DFT results

[TM] ZrNbMoP3 in R3, #146, on the lattice of TaNbMoP3: electronic density of states near the Fermi level (within about 0.2 eV) = 0.173 states/eV per atom
[HSE] ZrAl3-type Pd3In, +1% biaxial strain in the (100) plane (remark: without LO-TO splitting): highest optical phonon frequency at Γ = 196 1/cm
[rVV10] Sr2TeI2 in P-3m1, -1% biaxial strain in the (0001) plane: atomic volume = 41.7 Å³ per atom
[HSE] MnRh2Al3 in P4/mmm (remark: doubtful): Hill-averaged shear modulus GH = 95.19 GPa, E_VRH = 233.6 GPa, elastic stiffness c11 = 286.3 GPa, elastic stiffness c12 = 68.16 GPa, elastic stiffness c13 = 100.6 GPa, elastic stiffness c33 = 187.2 GPa
[AM05] IrPtCu6 in P4/mmm, #123: electronic density of states near the Fermi level (within about 0.2 eV) = 0.675 states/eV per atom
[r²SCAN] HfVF6 in Fm-3m, #225, on the lattice of HfNbF6: maximum local spin moment = 2.486 μ_B
[r²SCAN] CdGe3C2 in P3m1, at 5 GPa (remark: without LO-TO splitting): highest optical phonon frequency at Γ = 777 1/cm
[WC] MgS in F-43m, #216: theoretical electronic band gap = 3.28 eV
[HSE] Cu3Au-type HfIr3: atomic volume = 15.2 Å³ per atom; vs experiment: volume 15.13 Å³/atom (diffraction)
[CHGNet 0.3.0+D3(BJ) (machine-learned potential)] InGa3P3As in R3m: atomic volume = 21.8 Å³ per atom
[r²SCAN] RuCoPbO6 in P312, #149: atomic volume = 12.0 Å³ per atom
[r²SCAN] GeS2 in Pnnm, #58: density ρ = 3.407 g/cm3, mean NN distance = 2.292 angstrom, unit-cell edge length a = 5.103 angstrom, b-axis lattice constant = 6.580 angstrom, unit-cell parameter c = 3.969 angstrom, average distance from the Ge site to its 6 nearest neighbors = 2.737 angstrom; vs experiment: GeS2 (orthorhombic, Fdd2): density 2.94 g/cm³ (287 K)